First-principles data

At the r²SCAN level, Al9Ce2Ir3 (Cmcm) shows an atomic volume of 17.0 Å³/atom.

According to r²SCAN, CaLaSb2 (R-3m) has an atomic volume of 34.0 Å³/atom.

At the r²SCAN level, Ni7O27Sr14 (P3) shows an atomic volume of 13.1 Å³/atom.

Measurements on CsLaNb2O7 (P4/mmm) find a volume of 15.49 Å³/atom (296 K, diffraction). At the r²SCAN level, CsLaNb2O7 (Pmc2_1) shows an atomic volume of 15.6 Å³/atom.

According to r²SCAN, Mo6S8U (R-3) has an atomic volume of 18.3 Å³/atom.

At the r²SCAN level, As2Mg3Mo6Se6 (R-3) shows an atomic volume of 20.2 Å³/atom.

According to r²SCAN, ZnInAlO4 (Cmcm) has an atomic volume of 11.5 Å³/atom.

According to r²SCAN, DyBO3 (C2/c) has an atomic volume of 10.8 Å³/atom.

In experiments on As2Mg3 (Pn-3m), the volume is 22.70 Å³/atom (diffraction). According to r2SCAN+rVV10, trigonal As2Mg3 has an atomic volume of 21.0 Å³/atom.

At the r2SCAN+rVV10 level, C4CsCuPt (Cmme) shows an atomic volume of 18.7 Å³/atom.

According to r²SCAN, Cu3Mn2O4Se3Sr3 (Pm) has an atomic volume of 16.5 Å³/atom.

At the r2SCAN+rVV10 level, CrInNbO7 (P-3) shows an atomic volume of 13.3 Å³/atom.